Q: What does DFT-PBEsol give for AgBiF4 (#31)?
A: The average volume per atom is 14.2 Å³/atom.

Task: estimate the DFT-r2SCAN result for Cd2InTaO6 (R3).
Answer: average volume per atom 12.6 Å³/atom

Q: What does DFT-HSE06 give for ScMnBr5 (#15)?
A: The average volume per atom is 34.4 Å³/atom.

Experiment gives unstrained Ti3Sb (Pm-3n) a volume of 17.76 Å³/atom (diffraction).
Q: What does DFT-PBEsol give for cubic Ti3Sb (biaxially strained by -2.4% in the (001) plane)?
A: The average volume per atom is 16.5 Å³/atom.

In the lab, unstrained Ba2OTe (P4/nmm) shows a volume of 31.49 Å³/atom (200 K, diffraction).
Q: What does GAM give for Ba2OTe (P4/nmm) (-2% biaxial strain in the (001) plane)?
A: The average volume per atom is 33.2 Å³/atom.

Task: estimate the DFT-HSE06 result for LaPbBi2 (#123).
Answer: average volume per atom 30.9 Å³/atom

Task: estimate the DFT-HSE06 result for Ba3NbFe2S9 (#164) (P = 1 GPa).
Answer: average volume per atom 22.2 Å³/atom

Task: estimate the rev-vdW-DF2 result for WZr2S2Se4 (#156).
Answer: average volume per atom 23.1 Å³/atom

Task: estimate the PET-OMAD-S (machine-learned potential) result for Ba2Y2S5 (#46).
Answer: average volume per atom 29.5 Å³/atom

Task: estimate the EAM (force field) result for TiCo4Al3 (#139).
Answer: average volume per atom 13.5 Å³/atom

Q: What does DFT-PBEsol give for SnPbMg2Se2Te2 (#156) (biaxially strained by -2% in the (0001) plane)?
A: The average volume per atom is 30.0 Å³/atom.

Task: estimate the MACE-MPA-0 (machine-learned potential) result for CsCl-type CuZr (+3% strain applied along the [111] axis).
Answer: average volume per atom 17.7 Å³/atom

Task: estimate the SevenNet-0 (machine-learned potential) result for CsRb2RhO4 (#119).
Answer: average volume per atom 22.5 Å³/atom

Measurements on unstrained Au3Cu (Pm-3m) find a volume of 15.58 Å³/atom (diffraction).
Q: What does DFT-r2SCAN give for Au3Cu (#59) (biaxially strained by +1.6% in the (001) plane)?
A: The average volume per atom is 16.4 Å³/atom.

Q: What does DFT (LDA) give for BaCaO2 (#123)?
A: The average volume per atom is 17.1 Å³/atom.

Task: estimate the PET-OMAD-S (machine-learned potential) result for CsNa2Cl3 (P-3m1).
Answer: average volume per atom 27.3 Å³/atom

Task: estimate the DFT-PBEsol result for Au3Ag4Cu2Sb3 (P3m1).
Answer: average volume per atom 18.4 Å³/atom

Experiment gives InS (Pnnm) a volume of 23.29 Å³/atom (diffraction).
Task: estimate the MACE-MPA-0 (machine-learned potential) result for InS (Pnnm).
Answer: average volume per atom 24.9 Å³/atom

Task: estimate the DFT (LDA) result for NbCu2 (P6/mmm).
Answer: average volume per atom 12.9 Å³/atom

Q: What does DFT-HSE06 give for BaLa2FeS5 (I4/mcm) (no spin)?
A: The average volume per atom is 23.6 Å³/atom.

Task: estimate the MACE-MPA-0 (machine-learned potential) result for MoFe3Te4 (#215).
Answer: average volume per atom 25.5 Å³/atom

Task: estimate the PET-OMAD-S (machine-learned potential) result for Ta4N5 (#87) (biaxially strained by -1% in the (100) plane).
Answer: average volume per atom 10.8 Å³/atom

Task: estimate the DFT-HSE06 result for GdO2 (#12).
Answer: average volume per atom 13.5 Å³/atom

Q: What does DFT-PBEsol give for ZrCo2Sb2 (#164) (P = 1.5 GPa)?
A: The average volume per atom is 17.6 Å³/atom.